Benchmark for Rh3Se8 (R-3)

Lattice constant c
- calculated, GGA-PBEsol: 10.13 Å
- calculated, r²SCAN: 10.3 Å
- lab: 10.197 Å (diffraction)

Volume
- calculated, GGA-PBE: 20.41 Å³/atom
- calculated, r2SCAN+rVV10: 19.51 Å³/atom
- calculated, GGA-PBEsol: 19.05 Å³/atom
- calculated, r²SCAN: 19.83 Å³/atom
- calculated, PET-OMAD-S (machine-learned potential): 19 Å³/atom
- calculated, MACE-MPA-0 (machine-learned potential): 20.31 Å³/atom
- lab: 19.29 Å³/atom (diffraction)
- lab: 19.54 Å³/atom (diffraction)

Lattice constant a
- calculated, GGA-PBEsol: 8.462 Å
- calculated, r²SCAN: 8.566 Å
- lab: 8.489 Å (diffraction)
- lab: 8.544 Å (diffraction)